First-principles data

BiNbTe₄ (Imma, orthorhombic), (010) in-plane biaxial strain of -1% by GGA-PBEsol → volume per atom 32.3 Å^3/atom
Pb₂Ti₂P₃Cl₃ (P-6m2, hexagonal), at a pressure of 1.5 GPa by r²SCAN → volume per atom 20.4 Å^3/atom
Cd₅ZnS₆ (Cm, monoclinic) by r²SCAN → volume per atom 24.4 Å^3/atom
SnSi₁₁ (R3, rhombohedral) by LDA → volume per atom 20.6 Å^3/atom
LaYPt₄Ga₄ (P4mm, tetragonal), at a pressure of 4 GPa by GGA-PBEsol → volume per atom 18.0 Å^3/atom
BiSeCl (Pnma, orthorhombic), at a pressure of 1.5 GPa by GGA-PBE → volume per atom 30.8 Å^3/atom
CsInMoWO₈ (P3m1, trigonal) by CHGNet 0.3.0 (machine-learned potential) → volume per atom 22.0 Å^3/atom
AlBP₂ (P3m1, trigonal), (0001) in-plane biaxial strain of -1% by r²SCAN → volume per atom 15.7 Å^3/atom
CeMo2CSi2 (P4/mmm), +1.5% biaxial strain in the (110) plane by GGA-PBEsol → volume per atom 15.7 Å^3/atom
SnZnS₂ (P-6m2, hexagonal) by r²SCAN+rVV10 → volume per atom 27.2 Å^3/atom
AlB5N6 (Amm2), at 6 GPa by GFN1-xTB (tight binding) → volume per atom 8.7 Å^3/atom
TlBiS₂ (R-3m, rhombohedral), at a pressure of 0.5 GPa by r²SCAN → volume per atom 27.0 Å^3/atom; vs measured: TlBiS2 (R-3m) at ambient pressure: volume 26.59 Å³/atom (295 K, diffraction)
SnSi4C5 (P3m1), -2% uniaxial strain along [0001] by GFN1-xTB (tight binding) → volume per atom 11.5 Å^3/atom
MgCr₂O₄ (Cmc2₁, orthorhombic), uniaxially strained by -1% along [001] by GGA-PBE → volume per atom 9.5 Å^3/atom; vs measured: unstrained MgCr2O4 (Fd-3m): volume 10.32 Å³/atom (293 K, diffraction)
spinel CuCrTiS₄ (Imma, orthorhombic), (100) in-plane biaxial strain of +0.5% by r²SCAN → volume per atom 17.6 Å^3/atom
CoO (R3m, rhombohedral), (0001) in-plane biaxial strain of -1% by rigid-ion Morse (force field) → volume per atom 11.9 Å^3/atom; vs measured: unstrained CoO (Fm-3m): volume 9.68 Å³/atom (diffraction)